First-principles data

| formula | space group | system | lab value | theory | remark | highest-frequency Γ mode without LO–TO splitting [cm^-1] |
|---|---|---|---|---|---|---|
| Pt4Cd3Al | I4/mmm | - | - | PBEsol | without LO-TO splitting | 253 |
| Hg5Mg2S7 | R-3m | - | - | SevenNet-l3i5 (machine-learned potential) | without LO-TO splitting | 294 |
| HfZrCr6N8 | Fmmm | - | - | SevenNet-0 (machine-learned potential) | not the ground state; without LO-TO splitting | 628 |
| C10H8Br2Fe | P2_1 | under 3 GPa pressure | C10H8Br2Fe (P21) at ambient pressure: highest zone-centre phonon 3110 cm⁻¹ (powder, 295 K, FTIR in KBr pellet) | rVV10 | without LO-TO splitting | 3196 |
| HgZnSSe | R3m | - | - | PET-MAD-S 1.6 (machine-learned potential) | without LO-TO splitting | 291 |
| In5GaAs3Sb3 | Pmm2 | - | - | PET-OMat-S (machine-learned potential) | without LO-TO splitting | 210 |
| Li7Cu | Cmmm | - | - | r²SCAN | without LO-TO splitting | 352 |
| CsKNaP | P-3m1 | - | - | r²SCAN | without LO-TO splitting | 182 |
| VCu3 | Pm-3m | - | - | PBEsol | without LO-TO splitting | 258 |
| Cs2MnF2Br4 | I4/mmm | - | - | MACE-MPA-0 (machine-learned potential) | without LO-TO splitting | 605 |
| SrMgSi4 | P6/mmm | - | - | PET-OMat-S (machine-learned potential) | without LO-TO splitting | 282 |
| Ta4Ir | I4/m | - | - | PBEsol | without LO-TO splitting | 201 |
| HgCd5S2Te4 | P3m1 | - | - | PBEsol | without LO-TO splitting | 269 |
| SrAg2Pb2 | P4/nmm | - | - | HSE06 | without LO-TO splitting | 142 |
| Pt2Ni3TiAl6 | Amm2 | - | - | PET-OMat-S (machine-learned potential) | without LO-TO splitting | 371 |
| Sn2H7N3O2 | P-1 | - | - | rVV10 | without LO-TO splitting | 3329 |
| Pd6Au5In | P2/m | - | - | r²SCAN | without LO-TO splitting | 184 |
| H2GaCl5 | P1 | - | - | SevenNet-l3i5+D3(BJ) (machine-learned potential) | without LO-TO splitting | 2691 |
| NaCuSe | P6_3/mmc | - | - | PET-OMAD-S (machine-learned potential) | without LO-TO splitting | 215 |
| AlRuO3 | Pm-3m | - | - | MACE-MPA-0 (machine-learned potential) | without LO-TO splitting | 573 |
| Au3Cu3P2S8 | P1 | - | - | PET-OMat-S (machine-learned potential) | without LO-TO splitting | 563 |
| YSc2Si4 | Immm | - | - | HSE06 | without LO-TO splitting | 466 |
| Li3VS3Te | R3m | - | - | SevenNet-l3i5 (machine-learned potential) | without LO-TO splitting | 494 |
| LaZrP2 | R-3m | - | - | PET-OMat-S (machine-learned potential) | without LO-TO splitting | 322 |
| BaAuZn2Ga | I4mm | - | - | PET-OMat-S (machine-learned potential) | without LO-TO splitting | 165 |
| BeNa2GeO4 | I-4 | - | - | PBEsol | without LO-TO splitting | 774 |
| sodium chromate | R-3 | +1% biaxial strain parallel to (0001) | - | PBEsol | without LO-TO splitting | 956 |
| HfTiSe2Te2 | Cm | - | - | rVV10 | without LO-TO splitting | 244 |
| MgTaPd6 | P4/mmm | - | - | PBEsol | without LO-TO splitting | 261 |
| FeRhPdGa | F-43m | - | - | PBEsol | without LO-TO splitting | 210 |
| MgAg2SiSe4 | I-42m | - | - | PBEsol | without LO-TO splitting | 404 |
| Cd3In | Pm-3m | +2.4% biaxial (001) strain at constant perpendicular cell length | - | SevenNet-l3i5 (machine-learned potential) | without LO-TO splitting | 71 |